DFT results

r²SCAN gives NaCl-type BaO (carriers: electrons, per-atom: 0.1) a superconducting temperature with 0.1 electrons per atom in r2SCAN of 0.0 K, a superconducting temperature by anisotropic theory with 0.1 electrons per atom in r2SCAN of 0.0 K, an electron-phonon coupling λ with 0.1 electrons per atom in r2SCAN of 0.30 and a logarithmic mean energy of the phonons that couple with 0.1 electrons per atom in r2SCAN of 20.2 meV.

HSE06 predicts that K2Hf2S5 (space group C2/c) has a calculated least direct gap of 3.27 eV.

PBEsol, with independent particles predicts that Co2Ni4Cu (space group R-3m) (gap: HSE06, wavelength: 365, period: 100, width: 30, height: 150) has a film's refractive index n at 365 nm of 1.42 and a film's extinction coefficient k at 365 nm of 3.16.

r²SCAN gives FeCo3Ge (space group P213, #198) a volume of 12 Å³ per atom.

DD-r2SCANH with spin-orbit coupling predicts that orthorhombic CaGeO3 perovskite has an excess of the least direct gap over the band gap by DD-r2SCANH of 0.07 eV.

r2SCAN+U+rVV10 predicts that Ca2Cu(PO4)2 (space group C2/m, #12) has a volume of 13 Å³ per atom.

r²SCAN gives MgPd2 (space group Pnma, #62) a product of λ and the phonons' mean square energy in r2SCAN of 28 meV², a logarithmic mean energy of the phonons that couple in r2SCAN of 13.5 meV and a thermodynamic critical field at 0 K of 0 mT.

r²SCAN gives a (11-28)-oriented surface of Ca2ZnGe3 (space group P63/mmc, #194) an ionization energy of 3.8 eV.

r2SCAN, with independent particles predicts that eta-Fe5Si3 has a film's extinction coefficient k at 248 nm of 1.66 and a film's refractive index n at 248 nm of 2.53.

r2SCAN with the coupling to phonons predicts that La2Cu15Al2 (space group R-3m, #166) has a Sommerfeld coefficient γ in r2SCAN, with any correction for spin-orbit coupling of 37.27 mJ/(mol K²).

When Li2ZrO3 (C2/c) is measured, the smallest direct gap is 5.5 eV (powder, UV-vis diffuse reflectance). HSE06 gives Li2ZrO3 (space group C2/m, #12) a calculated band gap of 5.8 eV.

DD-r2SCANH with spin-orbit coupling gives PbZrO4 (space group I41/a, #88) a calculated band gap of 3.3 eV.

HSE06 gives ZnAlAsSe (space group Pmm2, #25) a volume of 23 Å³ per atom.

r²SCAN gives Mn3PdS6 (space group C2/m) a density of 4.22 g/cm³, an energy above competing phases of 157 meV/atom and a cohesive energy of 3.78 eV/atom.

r²SCAN gives hR24-WB3 (space group R-3m) a root-mean-square Fermi velocity of 6.32 10⁵ m/s, a plasma frequency along a of 3.13 eV, a plasma frequency along b of 3.13 eV and a plasma frequency along c of 3.36 eV.

r2SCAN with the gap of HSE06, with independent particles gives ordered Mg0.4Cd0.2Zn0.4S (space group I-4m2, #119) a film's extinction coefficient k at 633 nm of 0.00 and a film's refractive index n at 633 nm of 2.22.

HSE06 predicts that La2SnTe (space group I41/amd, #141) (temperature: 300, grain: 20) (remark: without scattering by electrons; metallic, and in good metals electrons carry most of the heat; the lattice part leaves out scattering by electrons, so may be too high) has a lattice thermal conductivity in its best direction at 300 K by the Boltzmann equation in HSE06 of 20.04 W/(m K), a mean lattice thermal conductivity with one isotope of each element at 300 K by the Boltzmann equation in HSE06 of 19.01 W/(m K), a lattice thermal conductivity along a at 300 K by the Boltzmann equation in HSE06 of 20.04 W/(m K), a lattice thermal conductivity along b at 300 K by the Boltzmann equation in HSE06 of 20.04 W/(m K) and a lattice thermal conductivity along c at 300 K by the Boltzmann equation in HSE06 of 14.67 W/(m K).

phonons alone in r2SCAN, at 300 K predicts that MgZr4N5 (space group I4/m, #87) has a mean free path of electrons at 300 K in r2SCAN, with any correction for spin-orbit coupling of 7.1 nm and a phonon-limited resistivity at 300 K of 18.76 μΩ cm.

r²SCAN gives HfTi2N3 (space group P-3m1, #164) a shear modulus of 185 GPa and a Young's modulus of 455 GPa.

MPB, on r2SCAN with the gap of HSE06 predicts that ilmenite-type MgSnO3 has a least pitch of two waveguides at 633 nm of 1364 nm.

When Ca3V2O8 (II, trigonal, R3c) is measured, the density is 3.172 g/cm³. When Ca3V2O8 (R3c) is measured, the optical gap is 3.55 eV (powder, UV-vis diffuse reflectance onset). HSE06 gives Ca3V2O8 (space group C2/m) a calculated least direct gap of 5.33 eV, a density of 3.41 g/cm³ and an energy above competing phases of 10 meV/atom.

HSE06 predicts that Mg2InPN4 (space group Pmn21) (temperature: 300) has a lattice thermal conductivity in its best direction at 300 K by the Boltzmann equation in HSE06 of 34.78 W/(m K), a mean lattice thermal conductivity with one isotope of each element at 300 K by the Boltzmann equation in HSE06 of 32.21 W/(m K), a share of the heat-carrying phonons' scattering that is by four-phonon collisions at 300 K by the Boltzmann equation in HSE06 of 2.2 %, a free path beyond which half of the heat is carried at 300 K by the Boltzmann equation in HSE06 of 366.7 nm, a lattice thermal conductivity along a at 300 K by the Boltzmann equation in HSE06 of 34.78 W/(m K) and a lattice thermal conductivity along b at 300 K by the Boltzmann equation in HSE06 of 25.75 W/(m K).

r2SCANh gives In2AlP3 (space group Imm2) (remark: without LO-TO splitting) a highest zone-center phonon of 426 cm⁻¹.

r2SCAN0 gives NaCaP (space group F-43m, #216) a calculated band gap of 3.4 eV.

r²SCAN gives Tl2AlF5 (space group P4/mmm, #123) a formation energy of -2.9 eV per atom.

GW (G0W0 from r2SCAN) gives CdAlBiTe (space group R3m, #160) (start: r²SCAN) a calculated band gap of 0.8 eV.

Measurements on ZrGeO4 (I41/a) find a bulk modulus of 238 GPa. r²SCAN gives ZrGeO4 (space group I41/a) a bulk modulus of 228 GPa.

r2SCAN, for the best-conducting or the mean polarisation predicts that RhCuGa2 (space group Fm-3m) (remark: above a zero of ε1 at 1.97 eV that is too damped to count) has an energy of the lowest plasmon for the best-conducting or the mean polarisation of 13.92 eV.

Boltzmann equation in r2SCAN+U predicts that Gd2MoO6 (space group C2/c, #15) has a share of the lattice thermal conductivity that is tunnelling between modes at 300 K by the Boltzmann equation in r2SCAN+U of 20.00 % and a mean width of the phonons, as a share of their frequency, at 300 K by the Boltzmann equation in r2SCAN+U of 2.40 %.

r2SCAN+rVV10 predicts that a (1 1 2)-oriented surface of Ca3SnSe4 (space group P4/mmm, #123) has a surface energy of 0.6 J/m².

r2SCAN+rVV10 gives ordered AlSb0.25As0.75 (space group P-43m, #215) a magnetic moment of 0.0 μB per atom.

r2SCAN+rVV10 gives wallisite TlPbCuAs2S5 a magnetic moment of 0.0 μB per atom.